Simulation summary

3R-niobium diselenide (space group R3m)
functional: LAK
theoretical band gap: 0.0 eV
expt.: NbSe2 (2H, P63/mmc): band gap = 0 eV (a metal, no gap)

V₄GaSi (space group P4/mmm)
functional: PBEsol
lowest optical phonon at the zone centre (negative if imaginary): 156.3 cm⁻¹

CuHg2GaSe4 (space group I-4)
functional: PET-OMat-S (machine-learned potential)
elastic constant C44: 27.62 GPa
Poisson's ratio (Hill average): 0.329
longitudinal speed of sound in a polycrystal: 3.368 km/s
transverse speed of sound in a polycrystal: 1.702 km/s
elastic Debye temperature: 190.8 K

AlGa₃Se₄F₄ (space group P3m1)
functional: PET-MAD-S 1.6+D3(BJ) (machine-learned potential)
bulk modulus: 32 GPa

orthorhombic lead(II) oxide
functional: SCAN+rVV10
volume: 19 Å³/atom
expt.: volume = 19.30 Å³/atom (diffraction)

Zn₂Sn₂Sb₃P (space group C2)
functional: PET-OMAD-S (machine-learned potential)
shear modulus (Hill average): 22.82 GPa
Young's modulus (Hill average): 59.42 GPa
highest zone-centre vibration of the computed cell: 320.0 cm⁻¹
energy of mixing from ZnSnP2 and ZnSnSb2 in the I-42d structure: 16.11 meV/atom
Poisson's ratio (Hill average): 0.302
longitudinal speed of sound in a polycrystal: 3.796 km/s

Hg₃PbS₄ (space group P4̄3m)
functional: LDA
remark: doubtful: the cell and its end members may not have kept one structure
energy of mixing from HgS and PbS in the F-43m structure: 13.99 meV/atom

KBSiS₄ (space group I4̄)
functional: r2SCAN
density: 2.193 g/cm³
mean distance to the nearest neighbour: 2.131 Å
lattice constant a: 6.244 Å
lattice constant c: 8.010 Å
mean distance from the K site to its 4 nearest neighbours: 2.941 Å

In₂Al₅P₇ (space group R3m)
functional: PBEsol
lowest optical phonon at the zone centre (negative if imaginary): 37.26 cm⁻¹
mean electronic relative permittivity: 8.933
mean lattice thermal conductivity at 300 K: 26.50 W/(m K)
lattice thermal conductivity across the c axis at 300 K: 33.46 W/(m K)
lattice thermal conductivity along the c axis at 300 K: 12.57 W/(m K)
mean lattice thermal conductivity at 300 K with a single isotope of each element: 26.54 W/(m K)

KCu₂SbSe₄ (space group I4̄2m)
functional: HISS
remark: doubtful: it relaxed to a cell whose proportions differ from the given one's by over 8%
lowest optical phonon at the zone centre (negative if imaginary): 31.64 cm⁻¹

rock-salt hafnium nitride (space group Fm3̄m), +1.2% axial strain in the [111] direction
functional: r2SCAN
volume: 12 Å³/atom
expt.: unstrained HfN (Fm-3m): volume = 11.53 Å³/atom (diffraction)

Ga₄SnAs₂Se (space group I4̄2m)
functional: mBJ
mean electron mass: 0.07 m_e

Hf₃MoC₄ (space group Pmmm)
functional: PET-OMat-S (machine-learned potential)
volume: 12 Å³/atom

Hf₂CdC (space group R3̄m)
functional: PBEsol+SOC
density of states within about 0.2 eV of the Fermi level: 0.442 states/eV per atom

LuTaO4 (space group I41/a)
functional: SevenNet-0+D3(BJ) (machine-learned potential)
remark: doubtful: the cell is unstable against strain in DFT
elastic constant C11: 276.2 GPa
elastic constant C12: 137.1 GPa
elastic constant C13: 73.39 GPa
elastic constant C33: 237.3 GPa
elastic constant C44: 29.53 GPa

B₅NAs₄ (space group Imm2)
functional: r2SCAN
remark: without LO-TO splitting
top optical phonon: 908 cm-1

Ca₂Y₂AgAuTe₆ (space group Amm2), -2% biaxial strain parallel to (001)
functional: PBEsol
volume: 27 Å³/atom

MgSe (space group P42/mnm)
functional: GW (G0W0 from r²SCAN)
theoretical smallest direct gap: 4.466 eV
expt.: MgSe (zinc blende, F-43m): band gap = 4.05 eV (300 K)

In₂C₃N₆ (space group C2/m), +3% axial strain in the [100] direction
functional: r2SCAN
energy relative to the unstrained cell: 1.757 meV/atom
uniaxial stress, positive in tension: 1.569 GPa

VCuAl (space group P4/nmm)
functional: HSE06
density of states within about 0.4 eV of the Fermi level: 0.355 states/eV per atom

CdZn2Se3 (space group P3m1), at 4.5 GPa
functional: LDA
remark: without LO-TO splitting
top optical phonon: 258 cm-1

Cu₂GaAlSeS₃ (space group P1)
functional: GAM
lowest optical phonon at the zone centre (negative if imaginary): 65.83 cm⁻¹

cubic perovskite BaNbO3 (space group Pm-3m)
functional: mBEEF
volume: 14 Å³/atom
expt.: volume = 13.18 Å³/atom (diffraction)

Pt₂AlGaGe₂ (space group P4̄m2)
functional: LDA (VWN)
density of states within about 0.4 eV of the Fermi level: 0.313 states/eV per atom

ScV3O4Br4 (space group Fmm2)
functional: HISS
largest spin moment on one atom: 1.673 μB

tetragonal strontium tungstate, -0.8% axial strain in the [110] direction
functional: r2SCAN
volume: 15 Å³/atom

Sr2TeBr2 (space group R-3m), +2.25% uniaxial strain along [0001], other dimensions held
functional: MACE-MPA-0+D3(BJ) (machine-learned potential)
energy relative to the unstrained cell: 0.496 meV/atom
uniaxial stress, positive in tension: 0.170 GPa

RuIr₇ (space group Fm3̄m)
functional: BEEF-vdW
bulk modulus: 326 GPa

CaGa2S2Se2 (space group Cccm)
functional: optB88-vdW
energy of formation: -1.2 eV/atom

CuCd₂AlS₄ (space group I4̄)
functional: PET-OMAD-S (machine-learned potential)
bulk modulus: 72 GPa

RbNa₂CuO₂ (space group I4/mmm)
functional: PBEsol
shear modulus (Hill average): 8.38 GPa
Young's modulus (Hill average): 23.56 GPa
elastic constant C11: 73.63 GPa
elastic constant C12: 20.57 GPa
elastic constant C13: 33.73 GPa

YAgZnAl₂ (space group I4mm)
functional: r2SCAN
remark: without LO-TO splitting
top optical phonon: 293 cm-1